With B3PW91, we obtain for YHBr2 (P63/mmc) (-2.4% biaxial strain in the (0001) plane) a calculated band gap of 4.95 eV.
With r2SCAN meta-GGA, we obtain for FeMn2Si (F-43m) (on the lattice of Mn2FeGe) a net magnetic moment of 2.03 μB/atom.
With DFT (PBEsol), we obtain for Al3InAs2Sb2 (R3m) (-3% biaxial strain in the (0001) plane) an energy relative to the unstrained cell of 19.67 meV/atom and a mean in-plane stress, positive in tension of -4.001 GPa.
With MACE-MPA-0 (machine-learned potential), we obtain for BeZn4S4Te (R3m) an elastic constant C44 of 21.90 GPa, a Poisson's ratio (Hill average) of 0.321, a longitudinal speed of sound in a polycrystal of 4.821 km/s, a transverse speed of sound in a polycrystal of 2.475 km/s and an elastic Debye temperature of 301.0 K.
Experiment gives unstrained GaSe (R3m) a band gap of 2.0 eV. With HISS, we obtain for gamma-gallium monoselenide (+4.5% shear strain between [11-20] and [1-100]) a calculated smallest direct gap of 2.258 eV.
With Stillinger-Weber (force field), we obtain for Cd4SSe2Te (R3m) a lowest optical phonon at the zone centre (negative if imaginary) of 44.75 cm⁻¹.
With DFT-LDA, we obtain for epsilon-FeSi-type nickel monosilicide (+2.4% uniaxial strain along [111], other dimensions held) a density of states within about 0.2 eV of the Fermi level of 0.344 states/eV per atom, an energy relative to the unstrained cell of 6.092 meV/atom and a uniaxial stress, positive in tension of 7.126 GPa.
Calculations on GaPd2AlSr (I-4m2) (on the lattice of SrMgPd2Ga) with DFT (PBEsol) yield a phonon-limited resistivity at 300 K of 12.3 μΩ cm.